Pb2Te3 (P1, #1) by SevenNet-l3i5 (machine-learned potential) => E_form -0.25 eV per atom
MnFeGe (P63/mmc) by DFT-PBEsol => DOS within ~0.2 eV of EF 0.744 states/eV per atom, spin polarization near EF 2.74 %, highest spin moment of any atom 2.272 μB
anti-La2O3-type Mg3N2, +3% biaxial strain in the (11-20) plane by r2SCANh => computed band gap 2.70 eV [expt.: unstrained Mg3N2 (anti-bixbyite, Ia-3): band gap = 2.8 eV]
ZrTa6C7 (C2/m, #12) by DFT-r2SCAN => minimum first-shell distance around Zr 2.292 Å, longest Zr–X distance (X = first-shell neighbor) 2.299 Å
B4N2PAs (Cm, #8) by DFT-r2SCAN => average nearest-neighbor distance at the 3-coordinate As site 2.102 Å
CoCu5Al4 (P3m1, #156) by r2SCAN+rVV10 => total magnetic moment per atom 0.19 μ_B/atom
TiFe2Ga (Fm-3m), -0.75% biaxial strain in the (001) plane by DFT-PBEsol => volume per atom 11.8 Å^3/atom [expt.: unstrained TiFe2Ga (Fm-3m): volume = 12.54 Å³/atom (diffraction)]
WTiV2O8 (Cm) by DFT-PBEsol => volume per atom 11.9 Å^3/atom
C6H5ClN2 (P-1) by HSE06+D3(BJ) (remark: doubtful: the cell isn't fully relaxed) => E_form -0.05 eV per atom
Sc5Sb (Cmmm, #65), at 0.5 GPa by DFT-r2SCAN => lattice parameter a 4.439 Å, cell parameter along the b axis 14.09 Å, lattice parameter c 4.478 Å, density ρ 4.110 g/cm3, ⟨dNN⟩ 3.144 Å, minimum first-shell distance around Sb 3.153 Å
CaSc2Te4 (I422, #97) by r2SCAN+rVV10 => harmonic average of the effective mass of holes over crystal directions 0.654 m_e
LaLuO3 (Pnma) by DFT-PBEsol => computed minimum vertical band gap 4.160 eV [expt.: optical gap = 5.6 eV (perovskite)]